Crystal; Symmetry; Method; Volume [Å³ per atom]; measured
triclinic S5 Se3 Sn2 W1 Zr1; P1, No. 1; PET-MAD-S 1.6 (machine-learned potential); 24.7; -
tetragonal ordered PtSe0.75S0.25; I-42m, No. 121; PBEsol; 20.5; -
hexagonal Cs1 Na1 Se1; P-6m2, No. 187; HSE06; 36.3; Cs1 Na1 Se1 (P4/nmm): volume = 33.56 Å³/atom (diffraction)
rhombohedral C2 Ge2 Hf5 Sn1; R3m, No. 160; optB88-vdW; 20.9; -